Simulation summary

compound & symmetry & functional & remark & result & measured \\
\hline
H2 N1 Na1 & Cmcm & r²SCAN+D3 & - & E$_{form}$ -0.44 eV atom⁻¹ & H2 N1 Na1 (Fddd): formation enthalpy -124 kJ/mol (at 298 K, from a table of selected values) \\
Co1 O3 Sr1 & I4/mmm & HSE06 & - & theoretical E$_{gap}$ 0.00 eV & - \\
Cl3 Na1 O2 Sb2 & C2/m & r²SCAN+rVV10 & - & density 3.72 g/cc; cohesive energy per atom 3.54 eV atom⁻¹ & - \\
delafossite AgRhO2 & R-3m & r2SCAN & - & total magnetic moment per atom 0.00 Bohr magnetons per atom & - \\
Br3 Lu1 & R-3 & optB86b-vdW & - & density 5.29 g/cc & density 5.17 g/cm³ (rhombohedral) \\
ZrNBr & Pmmn & G₀W₀@r²SCAN & - & minimum direct gap from r²SCAN-based G₀W₀ 3.08 eV; offset of the smallest direct gap above the band gap in G0W0 starting from r2SCAN 0.00 eV & - \\
Na1 O1 Sb1 Sr2 & Pmma & r2SCAN & - & DOS effective mass of electrons m$_{de}$ 0.39 m_e; lightest principal electron mass 0.22 m_e; largest principal value of the conduction-band effective mass tensor 1.13 m_e; energy of the next band above the CBM at the same k-point, relative to the CBM 0.45 eV; DOS effective mass m$_{d}$* for holes 1.38 m_e; smallest principal effective mass of holes 0.23 m_e & - \\
Li2CdSe2 & P3m1 & r²SCAN+rVV10 & - & dielectric factor 1/ε$_{∞}$ − 1/ε_0 in the Fröhlich cooling rate 0.1139 & - \\
Li2 Mg1 N3 Ni3 & P-62m & r2SCAN & - & density 3.63 g/cc; E$_{hull}$ (compound itself excluded from the hull) 163 meV/atom; cohesive energy per atom 3.90 eV atom⁻¹; DOS(E$_{F}$) 0.28 per eV per atom & - \\
H6 Hf1 Na1 Re1 & F-43m & HSE06 & - & theoretical E$_{gap}$ 3.28 eV & - \\
O5 Pr4 Se1 & Pm & r2SCAN & - & ε$_{inf}$ 4.79; lowest optical phonon frequency at Γ 52 cm-1; highest optical phonon frequency for q → 0 including the nonanalytic term 541 cm-1; average frequency ω$_{avg}$ of the polar lattice vibrations 65 cm-1 & - \\
Cs1 P1 Si1 Te1 & C2 & r²SCAN+rVV10 & - & shear modulus of elasticity 8.2 GPa; Young's modulus of elasticity 21 GPa & - \\
Cs2 F6 Li1 Tb1 & Fm-3m & r2SCAN & 4f moments left out & total magnetic moment per atom 0.00 Bohr magnetons per atom & - \\
ordered Ba$_{2}$SbI$_{0.5}$Cl$_{0.5}$ & R-3m & r²SCAN+rVV10 & - & total magnetic moment per atom 0.00 Bohr magnetons per atom & - \\
B2 F7 Na1 & P1 & r²SCAN+rVV10 & - & volume 11.8 Å^3/atom & - \\
Ba2 Bi1 S4 Tl1 & C2/m & r²SCAN+rVV10 & - & E$_{form}$ -1.48 eV atom⁻¹ & - \\